Calculated properties

* Ba₂CdReO₆ (#225): r2SCAN meta-GGA average volume per atom 14.5 Å³ per atom
* K₃Mo₂Cl₉ (#176): r2SCAN+U+rVV10 average volume per atom 26.5 Å³ per atom [lab value: volume 25.91 Å³/atom (diffraction)]
* CeMn₂Co₃P₃ (#63): DFT (PBE) average volume per atom 13.1 Å³ per atom
* AgF₂ (#5): r2SCAN meta-GGA average volume per atom 14.3 Å³ per atom [lab value: AgF2 (Pbca): volume 13.59 Å³/atom (diffraction)]